Calculated properties

With LDA, we obtain for C12H16NiO2S8 (space group P-1) (4 GPa) a volume of 10 Å³ per atom. In experiments on C12H16NiO2S8 (P-1) at ambient pressure, the volume is 12.35 Å³/atom (150 K, diffraction).

Calculations on MnFeCo3Ni2Pd (space group P-1) with r2SCAN yield a volume of 12 Å³ per atom.

With PBEsol, we obtain for Ru3NiGe4 (space group Pm) a volume of 14 Å³ per atom.

Calculations on AgAuNiSn (space group P3m1) (5 GPa) with r2SCAN-L yield a volume of 17 Å³ per atom.

Calculations on MgGa6Al (space group P4/mmm) (2.5 GPa) with r2SCAN yield a volume of 17 Å³ per atom.

Calculations on SnSSe (space group R3m) with r2SCAN+D3(BJ) (remark: doubtful: it relaxed to a cell whose proportions differ from the given one's by over 8%) yield a volume of 24 Å³ per atom.

Calculations on Ag2ZnSiSTe3 (space group Cm) with r2SCAN yield a volume of 27 Å³ per atom.

With optPBE-vdW, we obtain for Au2Al3Zn (space group Pn-3m) a volume of 19 Å³ per atom.